Computed values

DFT-PBEsol predicts that TiWCN [P3m1] (-1% uniaxial strain along [0001]) has a cell volume per atom of 10.0 A^3/atom.
MACE-MPA-0 (machine-learned potential) predicts that ZrCaC$_{4}$ [P$\bar{1}$] ((001) biaxial strain, ε = +2.4%) has a cell volume per atom of 13.3 A^3/atom.
DFT (r2SCAN) predicts that HgZnSeTe [Pmm2] ((001) biaxial strain, ε = +3%) has a cell volume per atom of 29.3 A^3/atom.
MACE-MPA-0+D3(BJ) (machine-learned potential) predicts that Mg3Zn5O8 [P3m1] (P3m1 order with 38% unlike pairs) has a cell volume per atom of 12.0 A^3/atom.
DFT-PBE gives ordered Ni$_{2}$Si$_{0.25}$Ge$_{0.75}$ [P$\bar{6}$m2] (external pressure of 12 GPa) a cell volume per atom of 11.1 A^3/atom.
PBE+U gives MnCuNa$_{2}$F$_{7}$ [Imma] a cell volume per atom of 13.3 A^3/atom.
PET-OMat-S (machine-learned potential) gives InGaPSb [P3m1] (-0.5% biaxial strain in the (0001) plane) a cell volume per atom of 28.0 A^3/atom.
DFT (r2SCAN) gives Li3NbS4 [P-43m] a cell volume per atom of 27.9 A^3/atom.
SevenNet-l3i5+D3(BJ) (machine-learned potential) gives ordered Zr$_{0.5}$Ti$_{0.5}$O$_{2}$ [Cmmm] a cell volume per atom of 11.8 A^3/atom.
DFT-PBEsol predicts that ZnGeN2 [P-6m2] has a cell volume per atom of 11.2 A^3/atom. Experimentally, ZnGeN2 (Pna21) has a volume of 11.40 Å³/atom (diffraction).
DFT (LDA) predicts that ZnCaGeSb$_{2}$ [P$\bar{6}$m2] has a cell volume per atom of 27.4 A^3/atom.
Tersoff (force field) gives 3C-SiC [F$\bar{4}$3m] (external pressure of 2.5 GPa) a cell volume per atom of 10.2 A^3/atom. In experiments on SiC (F-43m) at ambient pressure, the volume is 10.35 Å³/atom (diffraction).